First-principles data

Within DFT (PBEsol), Cu is found to have an average volume per atom of 11.4 A^3/atom. As measured, it has a volume of 11.81 Å³/atom (diffraction).
Within DFT (PBE), β-Ge3N4 (P63/m) (+1% biaxial strain in the (0001) plane) is found to have a calculated minimum vertical band gap of 1.781 eV.